DFT results

1. monoclinic ScYLi2S4 [P2/m, #10]: GGA-PBEsol (remark: without LO-TO splitting) highest-frequency Γ mode without LO–TO splitting 339 1/cm
2. Ca2Pb4Se3S3 [P2/m]: GGA-PBEsol (remark: without LO-TO splitting) highest-frequency Γ mode without LO–TO splitting 234 1/cm
3. tetragonal GaCdMn2 [P4/mmm, #123]: SevenNet-l3i5 (machine-learned potential) (remark: without LO-TO splitting) highest-frequency Γ mode without LO–TO splitting 210 1/cm
4. hexagonal HgBaGe [P63/mmc, #194]: SevenNet-0 (machine-learned potential) (remark: without LO-TO splitting) highest-frequency Γ mode without LO–TO splitting 122 1/cm
5. tetragonal Sn2FeMn [P4/mmm, #123]: PET-OMat-S (machine-learned potential) (remark: not the ground state; without LO-TO splitting) highest-frequency Γ mode without LO–TO splitting 237 1/cm
6. Ruddlesden-Popper distrontium titanate [I4/mmm, #139]: GGA-PBEsol (remark: without LO-TO splitting) highest-frequency Γ mode without LO–TO splitting 557 1/cm [lab value: highest zone-centre phonon 578 cm⁻¹ (powder, Raman)]
7. cubic NiMnFe2 [Fm-3m, #225]: HSE (remark: without LO-TO splitting) highest-frequency Γ mode without LO–TO splitting 218 1/cm
8. triclinic InNaAs [P-1, #2]: PET-OMAD-S (machine-learned potential) (remark: without LO-TO splitting) highest-frequency Γ mode without LO–TO splitting 192 1/cm
9. tetragonal Co4WTi5 [P4/mmm, #123]: PET-OMat-S (machine-learned potential) (remark: without LO-TO splitting) highest-frequency Γ mode without LO–TO splitting 314 1/cm
10. HfZr2N [Immm]: PET-OMat-S (machine-learned potential) (remark: without LO-TO splitting) highest-frequency Γ mode without LO–TO splitting 534 1/cm
11. orthorhombic Ta3ZrBe8 [Fmmm, #69]: PET-OMat-S (machine-learned potential) (remark: without LO-TO splitting) highest-frequency Γ mode without LO–TO splitting 702 1/cm
12. Hf2VS2Se4 [P-3m1]: rVV10 (remark: without LO-TO splitting) highest-frequency Γ mode without LO–TO splitting 315 1/cm
13. tetragonal Mg4Ca3Sr [P4/mmm, #123]: PET-OMat-S (machine-learned potential) (remark: without LO-TO splitting) highest-frequency Γ mode without LO–TO splitting 191 1/cm
14. PtAg2Sn4 [C2/m]: HSE (remark: without LO-TO splitting) highest-frequency Γ mode without LO–TO splitting 178 1/cm
15. monoclinic In2PtPdLa2N2 [P21/m, #11]: PET-OMat-S (machine-learned potential) (remark: without LO-TO splitting) highest-frequency Γ mode without LO–TO splitting 465 1/cm
16. rhombohedral yttrium orthoborate [R-3c, #167]: GGA-PBEsol (remark: without LO-TO splitting) highest-frequency Γ mode without LO–TO splitting 1224 1/cm
17. C16H20S2 [P-1], at 4 GPa: rVV10 (remark: without LO-TO splitting) highest-frequency Γ mode without LO–TO splitting 3155 1/cm
18. monoclinic TaTl2Cl2Br4 [C2/m, #12]: MACE-MPA-0 (machine-learned potential) (remark: without LO-TO splitting) highest-frequency Γ mode without LO–TO splitting 282 1/cm
19. rhombohedral Ru3TiBa4O12 [R-3m, #166]: MACE-MPA-0 (machine-learned potential) (remark: without LO-TO splitting) highest-frequency Γ mode without LO–TO splitting 684 1/cm
20. hexagonal ZnHgSe2 [P63mc, #186]: r²SCAN (remark: without LO-TO splitting) highest-frequency Γ mode without LO–TO splitting 230 1/cm
21. YSeO3F [P-1]: SevenNet-l3i5+D3(BJ) (machine-learned potential) (remark: without LO-TO splitting) highest-frequency Γ mode without LO–TO splitting 827 1/cm
22. orthorhombic WNb3 [Immm, #71]: HSE (remark: without LO-TO splitting) highest-frequency Γ mode without LO–TO splitting 228 1/cm
23. trigonal RhBaO6Br [P312, #149]: GGA-PBEsol (remark: without LO-TO splitting) highest-frequency Γ mode without LO–TO splitting 666 1/cm
24. rhombohedral TiMgBr6 [R-3, #148]: r²SCAN (remark: without LO-TO splitting) highest-frequency Γ mode without LO–TO splitting 265 1/cm
25. tetragonal ZnPd4Sr2Ge3 [P-4m2, #115]: SevenNet-0 (machine-learned potential) (remark: without LO-TO splitting) highest-frequency Γ mode without LO–TO splitting 178 1/cm
26. tetragonal SnCd4Se5 [I-4, #82]: MACE-MPA-0 (machine-learned potential) (remark: without LO-TO splitting) highest-frequency Γ mode without LO–TO splitting 159 1/cm
27. tetragonal AgPt2Fe [P4/mmm, #123]: EAM (force field) (remark: without LO-TO splitting) highest-frequency Γ mode without LO–TO splitting 246 1/cm
28. orthorhombic Sn2CuAuPd4 [Pmmm, #47], (001) plane strained biaxially by -4.5%, remaining dimensions unchanged: PET-OMat-S (machine-learned potential) (remark: without LO-TO splitting) highest-frequency Γ mode without LO–TO splitting 238 1/cm
29. Ge [C2/m]: CHGNet 0.3.0 (machine-learned potential) (remark: without LO-TO splitting) highest-frequency Γ mode without LO–TO splitting 201 1/cm [lab value: Ge (Fd-3m): highest zone-centre phonon 300 cm⁻¹ (at room temperature, by Raman spectroscopy, on intrinsic Ge)]
30. tetragonal W7Ta [P4/mmm, #123]: EAM (force field) (remark: without LO-TO splitting) highest-frequency Γ mode without LO–TO splitting 229 1/cm
31. tetragonal K3CsCl8F4 [I4/mmm, #139]: PET-MAD-S 1.6 (machine-learned potential) (remark: without LO-TO splitting) highest-frequency Γ mode without LO–TO splitting 471 1/cm
32. hexagonal MoBaSe3 [P63/mmc, #194]: PET-OMat-S (machine-learned potential) (remark: without LO-TO splitting) highest-frequency Γ mode without LO–TO splitting 215 1/cm